Computed values

CaNi4Ga [Cmmm]; r2SCAN; magnetization M: 0.00 μ_B/atom
AgBi2TaTe2O10 [P-1], (100) surface, slab: large; the study of adsorption in HSE06+D4 (starting from r2SCAN's structures); adsorption energy E_ads of CO calculated using HSE06 with the D4 dispersion correction: -0.79 eV
Zn16PdHf15O48 [R3], (11-20) surface; r2SCAN; surface formation energy: 1.63 J/m^2
LaCo₂Al₉ [#141], (112) facet, no spin; r2SCAN; surface formation energy: 1.23 J/m^2
ordered Mg₀.₂Cd₀.₂Zn₀.₆O [#14], (010) facet; r2SCAN; ionization energy: 5.84 eV
CaHf₂TiRu₄ [#166]; r2SCAN; volume per atom: 16.6 Å3/atom
CuI [#62]; HSE06; calculated Eg (direct): 2.60 eV; calculated energy gap including spin-orbit interaction: 2.41 eV; vs experiment: CuI (F-43m): band gap = 2.95 eV; CuI (γ, F-43m): band gap = 3.1 eV (direct)
Mg2Be3(PO4)3(OH)·6H2O [P63]; r2SCAN; ΔHf: -1.96 eV/atom